[HISS] Al4 O10 Ti1 Zr1 (space group No. 38), neutral O vacancy (V_O) (next to 2 Al and 2 Zr), calculated in a cell of 48 atoms: calculated largest spacing between adjacent energy levels near the Fermi level = 3.367 eV, calculated E_LUMO − E_HOMO = 2.422 eV
[HSE06 hybrid DFT] Ca3 O1 Si1 (space group No. 74): calculated largest spacing between adjacent energy levels near the Fermi level = 0.592 eV, calculated E_LUMO − E_HOMO = 0.592 eV; vs experiment: band gap 0.87 eV (powder, diffuse reflectance)
[r2SCAN+D3(BJ)-ATM] Al3 As1 P1 Sb1 (space group No. 1), Zn substituting for Al (Zn_Al) (site 6 of 6), sublattice concentration 1/24: calculated largest spacing between adjacent energy levels near the Fermi level = 0.679 eV, calculated E_LUMO − E_HOMO = 0.000 eV
[r2SCAN+rVV10] NaInSi2O6 (space group C2/c): calculated largest spacing between adjacent energy levels near the Fermi level = 4.518 eV, calculated E_LUMO − E_HOMO = 4.518 eV
[HSE06 hybrid DFT] As1 Nb2 P1 (space group No. 7) (remark: doubtful: the k-points may have missed a band edge, or a crossing of bands): calculated largest spacing between adjacent energy levels near the Fermi level = 0.332 eV, calculated E_LUMO − E_HOMO = 0.332 eV
[r2SCAN+D3(BJ)-ATM] Zn4S3Te (space group Amm2), As substituting for Te, 1 in 4: calculated largest spacing between adjacent energy levels near the Fermi level = 0.996 eV, calculated E_LUMO − E_HOMO = 0.000 eV
[r2SCAN0] Ac1 Na2 Se4 Y1 (space group No. 10), neutral Ac-on-Y antisite defect (Ac_Y), calculated in a cell of 32 atoms: calculated largest spacing between adjacent energy levels near the Fermi level = 3.867 eV, calculated E_LUMO − E_HOMO = 3.867 eV
[r2SCAN meta-GGA] Cu1 In3 P2 Te2 (space group No. 115), Si substituting for P (Si_P), sublattice concentration 1/8: calculated largest spacing between adjacent energy levels near the Fermi level = 0.423 eV, calculated E_LUMO − E_HOMO = 0.000 eV